Simulation summary

Measurements on CuNaSe (P4/nmm) find a volume of 19.11 Å³/atom (diffraction). According to HSE, hexagonal CuNaSe (P-6m2, hexagonal) has a volume of 20.8 Å^3/atom.

According to r2SCAN+D3(BJ), trigonal CsGeSbBr₆ (P312, trigonal) has a volume of 40.2 Å^3/atom.